Formula  Symmetry  Case  Functional  Remark  Calculated smallest valence-to-conduction band gap at the same k-point [eV]  experiment
InPS4  I-4  -  PBE0@PBE  -  4.361  band gap 3.44 eV
ZrPbO3  Pm-3m  external pressure of 5 GPa  DFT-r2SCAN  -  2.885  -
MgCaOS  R3m  external pressure of 2.5 GPa  DFT-PBE  -  2.314  -
GaBAs2  R3m  -  DFT-PBEsol  -  0.274  -
HfZrO4  P-4m2  -1% equibiaxial strain in (001)  GW (G0W0@PBE)  -  6.026  -
TiSiO4  Cmmm  -  GW (G0W0@LDA)  -  2.782  -
TaYLi4O6  C2  -  DFT-PBE  -  4.094  -
AlGa3P3As  Amm2  under uniaxial strain of -1.2% in the [100] direction  RPBE+D3  -  1.358  -
GaAlAs2  P3m1  -  DFT-PBE  -  0.691  -
WMo2S4TeSe  -  sheet  revPBE  -  1.683  -
ScTaO4  P-4m2  on the lattice of YTaO4  GW (G0W0@PBE)  -  4.011  -
Ta2O5  Cmmm  +0.5% equibiaxial strain in (100)  r2SCAN+rVV10  -  3.255  unstrained Ta2O5 (Amm2): band gap 4.0 eV (powder, diffuse reflectance)
Mo2Se3Te  P3m1  +0.5% biaxial strain in the (0001) plane  GW (G0W0@PBE)  -  1.425  Mo2Se3Te (alloy, P63/mmc): optical gap 1.42 eV (1 layer, photoluminescence peak)
zinc-blende CdSe  -  under uniaxial strain of +3% in the [001] direction  B3LYP  -  1.488  unstrained CdSe (zincblende, F-43m): band gap 1.7 eV (300 K)
SiPCl  Ima2  -  DFT-HSE06  -  2.324  -
AlGaIn2S5O  Cm  under uniaxial strain of -1.2% in the [010] direction  DFT-PBEsol  -  0.642  -
AlGa5N6  P31m  +3% equibiaxial strain in (0001)  DFT (LDA)  -  1.950  -
SrO2  Cmmm  at 4 GPa  DFT (LDA)  -  2.734  -
CdSn2ZnO4  Imm2  at 1.5 GPa  r2SCAN+rVV10  -  1.090  -
BiSb  R3m  -  DFT-PBEsol  doubtful: the gap is so narrow that the bands may be crossed or inverted  0.368  -
PbHgS2  R3m  -  HSE06@PBE  -  1.794  -
Ta3SeI7  P63mc  external pressure of 2 GPa  PBE0@PBE  -  1.913  -
Zr2Hf4SiGeO16  P-4m2  -  DFT-PBE  -  3.961  -
NaBiF4  R-3m  -  DFT-PBE  -  4.445  -
CaSr2O3  P-3m1  -1.2% equibiaxial strain in (0001)  revPBE+D3  -  3.582  -
ZrHfSi2O8  I-4  -  DFT-HSE06  -  6.380  -
Sn2ZrPb3O9  P-3m1  -  AM05  -  2.647  -
CuAlF2Cl2  P4mm  -  DFT-HSE06  -  2.436  -
In8P5As3  Pm  -  DFT-PBE  doubtful: the gap is so narrow that the bands may be crossed or inverted  0.072  -
GaCsO2  Fd-3m  external pressure of 5 GPa  HSE06@PBE  -  5.217  -
AlB5N6  R32  under uniaxial strain of +1.6% in the [11-20] direction  PBE+D3(BJ)  -  3.730  -
stannite-type ZnAg2GeS4  -  cell parameters taken from Ag2ZnSnS4  PW91  -  0.432  unstrained ZnAg2GeS4 (tetragonal, I-42m): band gap 2.5 eV